Simulation summary

- lithium nickel oxide (C2/m, #12), (100) surface, 7.1 Å slab: PBEsol vacuum work function 6.45 eV
- HfTiSi2, (010) film, about 10 Å thick (on the ordered crystal's own axes): PBE vacuum work function 3.94 eV
- rutile VO2 (P42/mnm), (100) surface, 6.8 Å film: r2SCAN vacuum work function 5.60 eV; vs observed: VO2 (P21/c): work function = 4.81 eV
- Co2NiSi6 (I4/mmm), (100) surface, 7.5 Å film: r2SCAN vacuum work function 5.12 eV
- vanadium(III) oxychloride (Pmmn, #59), freestanding sheet, 2-layer-thick film: LDA vacuum work function 5.31 eV
- FeCo₂ (P-3m1, #164), (0001) surface, 12.1 Å slab: PBE vacuum work function 4.85 eV
- 1T-cobalt ditelluride, freestanding sheet, 2-layer-thick film: PBE+D2 vacuum work function 4.81 eV
- hexagonal vanadium disilicide, (0001) surface, 6.3 Å slab: PBEsol vacuum work function 4.21 eV; vs observed: VSi2 (P6222): work function = 3.2 eV (298 K)
- Na4SbVAs4 (I222), (010) surface, 10.5 Å film: PBE vacuum work function 3.72 eV
- Re₂C (P6₃/mmc, #194), (10-10) surface, 7.4 Å slab: r2SCAN vacuum work function 5.06 eV
- CSi₂ (P3m1, #156), (11-20) surface, 4.8 Å slab: LDA vacuum work function 5.21 eV
- CdCuS₂ (P3m1, #156), (11-20) surface, 3.8 Å slab: PBEsol vacuum work function 5.84 eV
- hcp hafnium, (10-10) surface, 8.2 Å slab: PBE vacuum work function 3.87 eV; vs observed: Hf (hcp, P63/mmc): work function = 3.9 eV (photoemission)
- Ni2Si (Pnma), (001) surface, 7.0 Å film: PBEsol vacuum work function 4.61 eV; vs observed: Ni2Si (Pnma): work function = 4.94 eV
- 2H-TaS2 (P63/mmc), sheet, 3 layers: LDA vacuum work function 6.19 eV; vs observed: TaS2 (P63/mmc): work function = 5.6 eV
- tantalum monoboride (Cmcm, #63), (001) surface, 7.9 Å slab: PBEsol vacuum work function 3.73 eV; vs observed: TaB (Cmcm): work function = 2.9 eV